[PET-OMat-S+D3(BJ) (machine-learned potential)] tetragonal MgGeP2 (space group I-42d), vanadium atom occupying a magnesium lattice site, site fraction 1/8: substitution energy = 1.7 eV
[HSE03] rhombohedral HfSc4N4 (10-11) surface (space group R-3m), d_slab = 11.0 Å: average DOS within approximately ±0.2 eV of the Fermi level = 0.367 states/eV per atom
[HSEsol] tetragonal Ag2PdY3 (110) surface (space group P4/mmm), d_slab = 5.0 Å (remark: doubtful: it includes the strain energy of another functional's geometry): surface energy γ = 1.1 J/m^2
[HSE06] rhombohedral CoIr3 (space group R-3m): magnetic moment = 0.5 μ_B/atom
[r²SCAN] monoclinic ordered Sn0.125Ge0.6875Si0.1875 (space group Pm), neutral V(Si) (next to 1 Ge, 1 Si and 2 Sn), 32-atom simulation cell: avg. 1NN radial relaxation around the defect (+ outward, − inward) = -0.289 Å, largest displacement magnitude among host-lattice atoms = 0.455 Å
[r²SCAN+rVV10] cubic Sr2BaO (space group Fd-3m), K(Sr), site fraction 1/16 (remark: doubtful: the moment doesn't fit the electron count, so bands are partly filled on this k-mesh): total spin magnetic moment of the cell = 4.075 Bohr magnetons, largest on-site spin moment = 0.167 Bohr magnetons
[GGA-PBEsol] NbW2Mo (space group Immm), (010) surface, 9.0 Å film: electron work function = 4.7 eV
[PET-OMat-S+D3(BJ) (machine-learned potential)] trigonal Ga2In2SSe3 (space group P3m1), Mn(In) (next to 1 In and 3 S), site fraction 1/8: substitution energy = 0.6 eV
[N12] tetragonal Ga3InRh4Ca2 (space group P-4m2): average DOS within approximately ±0.4 eV of the Fermi level = 0.412 states/eV per atom
[r²SCAN] tetragonal Zn5Pd2 (100) surface (space group P4/mbm), d_slab = 8.7 Å: mean nearest-neighbour distance = 2.543 Å, film thickness (nucleus to nucleus) = 8.005 Å, minimum atomic pair distance r_min = 2.478 Å
[r²SCAN] orthorhombic Al2Co3B2 (100) surface (space group Cmmm), d_slab = 5.8 Å (remark: doubtful: the cells may differ in a second way, such as a distortion that only some of them made, so their differences needn't come from the stated change): magnetic moment = 0.3 μ_B/atom
[r²SCAN] L12 In3Yb (111) surface, d_slab = 10.5 Å: surface energy γ = 0.8 J/m^2
[PET-OMat-S (machine-learned potential)] Sc2HfIn (space group P4/mmm): Voigt–Reuss–Hill shear modulus = 41.02 GPa, E_VRH = 103.2 GPa, elastic stiffness constant C11 = 123.8 GPa, elastic stiffness constant C12 = 30.59 GPa, elastic stiffness constant C13 = 59.53 GPa, elastic stiffness constant C33 = 92.56 GPa
[LDA] triclinic HMnCl3 (space group P-1) (remark: not the ground state): largest on-site spin moment = 4.375 Bohr magnetons
[r²SCAN] tetragonal Pt6Co6WMoTi2 (space group I-42m): average DOS within approximately ±0.4 eV of the Fermi level = 0.668 states/eV per atom, spin polarization around the Fermi energy = -28.46 %, largest on-site spin moment = 1.825 Bohr magnetons
[r²SCAN+SOC] monoclinic Ag4AuPd (space group C2/m): calculated band gap = 0.0 eV
[HSE06] monoclinic Pt3Si (110) surface (space group C2/m), d_slab = 13.6 Å: average DOS within approximately ±0.2 eV of the Fermi level = 0.354 states/eV per atom
[BEEF-vdW] monoclinic Zn4Ag2Ba3 (001) surface (space group C2/m), d_slab = 8.9 Å (remark: doubtful: it includes the strain energy of another functional's geometry): surface energy γ = 0.5 J/m^2
[r²SCAN] rhombohedral PtLa2Se (space group R-3m), S(Se), site fraction 1/7: average DOS within approximately ±0.4 eV of the Fermi level = 0.706 states/eV per atom
[LDA] Al6As5Sb (space group P-4m2), Ge substituting for As (site 3 of 3), 1 in 20 (remark: doubtful: it includes the strain energy of another functional's geometry): substitution energy = 1.8 eV
[HSE06] rhombohedral AlZn2Au4Mg (space group R-3m): average DOS within approximately ±0.4 eV of the Fermi level = 0.216 states/eV per atom
[LDA] orthorhombic GaZr2Y (001) surface (space group Cmcm), d_slab = 8.3 Å (remark: doubtful: it includes the strain energy of another functional's geometry): surface energy γ = 1.6 J/m^2
[r²SCAN] tetragonal ZnCo2V2 (space group P4/mbm), neutral v(Co), 30-atom simulation cell: average DOS within approximately ±0.4 eV of the Fermi level = 0.784 states/eV per atom
[PET-OMat-S (machine-learned potential)] monoclinic Zr2HfMg3N6 (space group C2/m): formation energy from the elements = -1.5 eV atom⁻¹
[SCAN+rVV10] monoclinic Cd5Mg2S5Se2 (space group Cm), Cl(S) (site 5 of 5), 10% Cl-doped: calculated largest gap near EF = 1.448 eV, calculated energy gap between occupied and unoccupied states = 0.000 eV
[BLYP] orthorhombic Ni3PdPtFe5 (010) surface (space group Amm2), d_slab = 5.4 Å: electron work function = 4.2 eV
[HSE06] BiTaO4 (space group P-1), Re substituting for Ta (site 1 of 2), 1 in 4 (remark: doubtful: the cell isn't fully relaxed): calculated largest gap near EF = 1.210 eV, calculated energy gap between occupied and unoccupied states = 1.210 eV, total spin magnetic moment of the cell = 2 Bohr magnetons, largest on-site spin moment = 1.008 Bohr magnetons [experimental value: undoped BiTaO4 (P-1): band gap = 2.77 eV (powder, UV-visible diffuse reflectance)]
[GGA-PBEsol] tetragonal AlNi2V (110) surface (space group P4/mmm), d_slab = 7.5 Å: electron work function = 4.7 eV
[MN15] orthorhombic Nb2Cs5S4Cl9 (space group Immm), W(Nb), site fraction 1/4: total spin magnetic moment of the cell = 1 Bohr magnetons, largest on-site spin moment = 0.443 Bohr magnetons
[vdW-DF3-opt1] tetragonal Ga2NiV (space group P4/mmm): average DOS within approximately ±0.2 eV of the Fermi level = 0.528 states/eV per atom, Fermi velocity averaged over the Fermi surface = 3.493 10⁵ m/s
[GGA-PBEsol] herzenbergite (SnS), Ni(Sn), site fraction 1/16 (remark: doubtful: it relaxed to a cell whose proportions differ from the given one's by over 8%): substitution energy = 1.6 eV
[PET-MAD-S 1.6+D3(BJ) (machine-learned potential)] monoclinic SnW2S4Se2 (space group Cm): Voigt–Reuss–Hill shear modulus = 30.52 GPa, E_VRH = 75.43 GPa, isotropic Poisson ratio (VRH) = 0.235